1. orthorhombic Pb2SnS3 (Immm), ε_biax = +1.5% in the (001) plane: HSE06 theoretical lowest direct band-gap energy E_dir 0.337 eV
2. hexagonal GaScO3 (P63/mmc), ε_biax = -1.2% in the (11-20) plane: PBEsol theoretical lowest direct band-gap energy E_dir 3.137 eV
3. SiO2 (P6222), +2.4% biaxial strain in the (0001) plane: PBE0@PBE theoretical lowest direct band-gap energy E_dir 8.364 eV [expt.: unstrained SiO2 (P42/mnm): optical gap 8.75 eV (single crystal, 290 K, optical absorption threshold)]
4. Ba2SrTi3O9 (Cmmm), -0.5% biaxial strain in the (001) plane: PBE theoretical lowest direct band-gap energy E_dir 1.946 eV
5. trigonal Ga3InN4 (P3m1): mBJ theoretical lowest direct band-gap energy E_dir 1.641 eV [expt.: In0.25Ga0.75N (alloy, wurtzite, P63mc): band gap 2.71 eV (film, spectroscopic ellipsometry)]
6. rutile SnO2 (P42/mnm): AM05+SOC theoretical lowest direct band-gap energy E_dir 0.966 eV [expt.: band gap 3.5 eV (approximate)]
7. chalcopyrite copper indium sulfide: HSE06 theoretical lowest direct band-gap energy E_dir 0.706 eV [expt.: band gap 1.5 eV (chalcopyrite)]
8. trigonal AlBNP (P3m1), ε_biax = -2% in the (0001) plane: HSE06@PBE theoretical lowest direct band-gap energy E_dir 2.184 eV